First-principles data

[BEEF-vdW] orthorhombic LaGaO3 (Pnma), +3.6% shear strain between [100] and [010]: theoretical band gap = 3.23 eV [measured: unstrained LaGaO3 (Pnma): band gap = 4.4 eV]
[TM] GaZnNi (P4₂/mmc): density of states within about 0.2 eV of the Fermi level = 0.387 states/eV per atom
[PBEsol] Al₂In₂N₃As (Cmm2): formation energy = -0.36 eV/atom
[PBEsol] NiRh₅ (P4/mmm), +2% uniaxial deformation along [001]: density of states within about 0.2 eV of the Fermi level = 1.493 states/eV per atom, energy relative to the unstrained cell = 4.518 meV/atom, uniaxial stress, positive in tension = 5.280 GPa
[PBEsol] Mg₃STe₂ (P-3m1), (10-10)-plane biaxial strain: +2%: volume = 23.5 Å³/atom
[HSE06] Ga₃AlS₄Te₂ (Cm): volume = 26.1 Å³/atom
[PBEsol] PdWNbZr (Immm), -1% uniaxial deformation along [010]: volume = 16.9 Å³/atom
[HSE06] Cu₄AlTa (F-43m): theoretical band gap = 0.00 eV
[LDA] L12 AgPt₃ (Pm-3m), -1.6% uniaxial deformation along [001]: volume = 14.9 Å³/atom [measured: unstrained AgPt3 (Pm-3m): volume = 14.83 Å³/atom (diffraction)]
[LDA] Rb₃TeF (Pm-3m), +3% (001) biaxial strain, out-of-plane dimension fixed (remark: without LO-TO splitting): highest zone-center phonon = 212 cm-1
[HSE06+D3(BJ)] Au₄H₄SeS₃ (Cm), (100)-plane biaxial strain: -0.8%: theoretical smallest direct gap = 2.325 eV
[MACE-MPA-0 (machine-learned potential)] elpasolite InKCs₂F₆ (Fm-3m): volume = 21.1 Å³/atom
[GW (G0W0@HSE06)] ferroelectric LiNbO3 (R3c): theoretical band gap = 5.57 eV [measured: band gap = 4.2 eV (trigonal, single crystal)]
[HSE06] GaZn₂Ti (P4/mmm), lattice fixed to that of VZn₂Ga: density of states within about 0.2 eV of the Fermi level = 0.277 states/eV per atom, mean Fermi velocity = 6.825 10⁵ m/s
[PBEsol+SOC] Au₂Ti (I4/mmm): magnetic moment = 0.10 μB/atom
[SCAN+rVV10] GaCo₂Fe (Fm-3m), +0.75% uniaxial deformation along [111]: volume = 11.2 Å³/atom [measured: unstrained GaCo2Fe (Fm-3m): volume = 11.80 Å³/atom (diffraction)]